Compound	Symmetry	System	Method	Computed smallest direct band-gap energy E<sub>g</sub>,dir [eV]	measured
orthorhombic LaGaO3	Pnma	on the r2SCAN structure	HSE06 with spin-orbit coupling	5.51	band gap 4.4 eV
cesium tetrachlorocuprate	Pnma	-	r2SCANh	2.01	-
α-strontium metatantalate	-	using the r²SCAN-relaxed structure	DD-r2SCANH with spin-orbit coupling	5.70	band gap 4.4 eV (orthorhombic)
TlTaS<sub>3</sub>	Pnma	-	hybrid DFT (HSE06)	1.24	optical gap 0.78 eV (at an unstated temperature)
ZnAs2	P21/c	on the r2SCAN structure	evGW0	1.07	band gap 1.05 eV (monoclinic, exciton optical spectroscopy)
NaCl-type lanthanum phosphide	-	using the r²SCAN-relaxed structure	LC-ωPBE	4.64	-
wolframite-type MgMoO4	P2/c	-	B3LYP	4.30	MgMoO4 (C2/m): band gap 4.97 eV (single crystal, optical absorption edge)
diamond cubic silicon	-	using the r²SCAN-relaxed structure	PBE0	3.96	smallest direct gap 3.4 eV (diamond, approximate)
α-cesium chloride	-	at the r2SCAN+rVV10 geometry	evGW0	8.74	band gap 8.3 eV
wakefieldite (yttrium orthovanadate)	-	using the r²SCAN-relaxed structure	HSE06 with spin-orbit coupling	4.49	band gap 3.78 eV (optical absorption)
Na<sub>2</sub>SrGeS<sub>4</sub>	R3c	using the r²SCAN-relaxed structure	LC-ωPBE	8.96	band gap 3.8 eV (powder, optical absorption edge)
tetragonal γ-lithium aluminate	-	-	HSEsol	6.53	-